{"formula": "SnHgSe2", "sg": "P63mc", "xc": "rVV10", "elastic stiffness constant C33 [GPa]": 70.21, "elastic stiffness constant C44 [GPa]": 4.36, "Hill-averaged Poisson ratio": 0.400}
{"formula": "V3S2Se4", "sg": "P-3m1", "xc": "PBEsol+DMFT", "highest long-lived on-site d-electron moment in the paramagnetic (PM) phase [μ_B]": 0.611, "maximum short-time (τ = 0) d-shell moment [μ_B]": 1.923, "m*/m_band": 1.585}
{"formula": "InB3N4", "sg": "Cm", "case": "-0.5% biaxial strain in the (001) plane", "xc": "r2SCAN", "maximum distance from N to its first-shell neighbors [Å]": 1.601, "out-of-plane strain ε⊥ for the (001) orientation [%]": 0.394}
{"formula": "PbSi2Ge", "sg": "Cm", "xc": "r2SCAN", "calculated band gap [eV]": 0.00}
{"formula": "HfTi2Al4", "sg": "I4/mmm", "xc": "HSE06", "remark": "doubtful: it includes the strain energy of another functional's geometry", "formation enthalpy [eV/atom]": -0.44}
{"formula": "BaSrCu2S2F2", "sg": "P4mm", "xc": "BEEF-vdW", "hole eff. mass (directional harmonic avg.) [m_e]": 1.126, "G_VRH [GPa]": 27.22, "E_VRH [GPa]": 70.34, "elastic stiffness constant C11 [GPa]": 102.3, "elastic stiffness constant C12 [GPa]": 27.19}
{"formula": "HfZrCoNi", "sg": "Amm2", "xc": "PET-OMat-S (machine-learned potential)", "G_VRH [GPa]": 36.08, "E_VRH [GPa]": 100.1, "Hill-averaged Poisson ratio": 0.387, "longitudinal wave velocity of the polycrystalline aggregate [km/s]": 4.441, "vt (polycrystal) [km/s]": 1.907, "elastic Debye temperature θD [K]": 253.5}
{"formula": "SrCO3 (strontium carbonate)", "sg": "R3m", "observed": "SrCO3 (Pnma): volume 12.84 Å³/atom (diffraction)", "xc": "r2SCAN", "mean atomic volume [Å3/atom]": 12.8}
{"formula": "α-Zn2V2O7", "sg": "C2/c", "case": "+3% biaxial strain in the (001) plane, other dimensions held", "xc": "PBEsol", "strain-induced change in total energy [meV/atom]": 11.12, "mean in-plane normal stress in the tension-positive convention [GPa]": 4.432}
{"formula": "cubic monocalcium silicate perovskite", "observed": "CaSiO3 (P-1): volume 12.56 Å³/atom (diffraction)", "xc": "r2SCAN+D3(BJ)", "mean atomic volume [Å3/atom]": 9.0}
{"formula": "LaGaAl", "sg": "C2/m", "xc": "PBEsol", "longitudinal wave velocity of the polycrystalline aggregate [km/s]": 4.626, "vt (polycrystal) [km/s]": 2.684, "elastic Debye temperature θD [K]": 313.9}
{"formula": "CaMg2Sb2", "sg": "P-3m1", "xc": "PET-OMAD-S (machine-learned potential)", "G_VRH [GPa]": 26.56, "E_VRH [GPa]": 65.18, "elastic stiffness constant C11 [GPa]": 78.44, "elastic stiffness constant C12 [GPa]": 27.06, "elastic stiffness constant C13 [GPa]": 21.19, "elastic stiffness constant C33 [GPa]": 65.10}
{"formula": "GdGa3O6", "sg": "C2/m", "xc": "HSE06", "calculated band gap [eV]": 4.39}
{"formula": "RbKNaAs", "sg": "P63mc", "xc": "PBEsol", "elastic stiffness constant C33 [GPa]": 21.97, "elastic stiffness constant C44 [GPa]": 9.17, "Hill-averaged Poisson ratio": 0.248, "longitudinal wave velocity of the polycrystalline aggregate [km/s]": 3.214, "vt (polycrystal) [km/s]": 1.860, "elastic Debye temperature θD [K]": 190.7}
{"formula": "hcp Cd", "sg": "P63/mmc", "case": "at 6 GPa", "observed": "Cd (distorted hcp, P63/mmc) at ambient pressure: density 8.64 g/cm³; Cd (hcp, P63/mmc) at ambient pressure: a = 2.98, c = 5.63 Å (298 K)", "xc": "r2SCAN", "remark": "doubtful: the k-mesh, or the interpolation on it, may be too coarse", "unit-cell edge length a [Å]": 3.016, "c [Å]": 4.983, "density [g cm⁻³]": 9.511, "average nearest-neighbor distance [Å]": 3.016, "shortest bond length from Cd to its first coordination sphere [Å]": 3.016, "maximum distance from Cd to its first-shell neighbors [Å]": 3.040}
{"formula": "NiAu5Pd2", "sg": "C222", "xc": "r2SCAN", "density [g cm⁻³]": 16.28, "average nearest-neighbor distance [Å]": 2.791, "unit-cell edge length a [Å]": 5.646, "cell parameter along the b axis [Å]": 7.944, "c [Å]": 5.714, "average distance from Ni to its 12 nearest neighbors [Å]": 2.816}
{"formula": "VMo", "sg": "Pm-3m", "case": "1 + 1 superlattice", "xc": "LDA", "B0 [GPa]": 259}
{"formula": "Al2RuCu", "sg": "Fm-3m", "case": "on the lattice of Ti2RuCu", "xc": "BEEF-vdW", "DOS near EF (about ±0.2 eV) [states/eV per atom]": 0.460, "average band velocity magnitude at EF [10⁵ m/s]": 6.303, "direction-averaged Drude plasma frequency [eV]": 5.959, "ρ0λ averaged over transport directions [10⁻¹⁶ Ω m²]": 9.626}
{"formula": "MoGeC2", "sg": "P3m1", "xc": "r2SCAN+SOC", "DOS near EF (about ±0.2 eV) [states/eV per atom]": 0.422}
{"formula": "HfSc2B6", "sg": "P6/mmm", "xc": "OFR2", "mean atomic volume [Å3/atom]": 9.9}
{"formula": "V2MoO8", "sg": "Cmm2", "case": "+2% uniaxial strain along [100]", "observed": "unstrained V2MoO8 (Cmm2): volume 13.18 Å³/atom (diffraction)", "xc": "MACE-MPA-0 (machine-learned potential)", "mean atomic volume [Å3/atom]": 14.2}
{"formula": "KYRuH6", "sg": "F-43m", "xc": "N12", "mean atomic volume [Å3/atom]": 10.3}
{"formula": "AgInAu2Sn2", "sg": "R3m", "xc": "HSEsol", "mean atomic volume [Å3/atom]": 22.5}
{"formula": "Rb2TeSOF4", "sg": "Cm", "xc": "PBE0-1/3", "calculated band gap [eV]": 4.96}